First-principles data

At the rVV10 level, N (nitrogen) in P-1 (remark: doubtful: the differences between the cells may be largely numerical noise or rounding; without LO-TO splitting) shows a highest phonon wavenumber at q = 0 (without LO–TO splitting) of 2364 1/cm. Experimentally, N2 (Pa-3) has a highest zone-centre phonon of 2328 cm⁻¹ (Raman).
At the PBEsol level, Be4Cd3S6Se in R3m (remark: without LO-TO splitting) shows a highest phonon wavenumber at q = 0 (without LO–TO splitting) of 636 1/cm.
According to rVV10, In3GaSe3S in R3m (+3% shear strain between [1-100] and [0001]) (remark: without LO-TO splitting) has a highest phonon wavenumber at q = 0 (without LO–TO splitting) of 255 1/cm.
According to PET-OMat-S (machine-learned potential), cubic BaFeO3 in Pm-3m (at 3 GPa) (remark: without LO-TO splitting) has a highest phonon wavenumber at q = 0 (without LO–TO splitting) of 443 1/cm.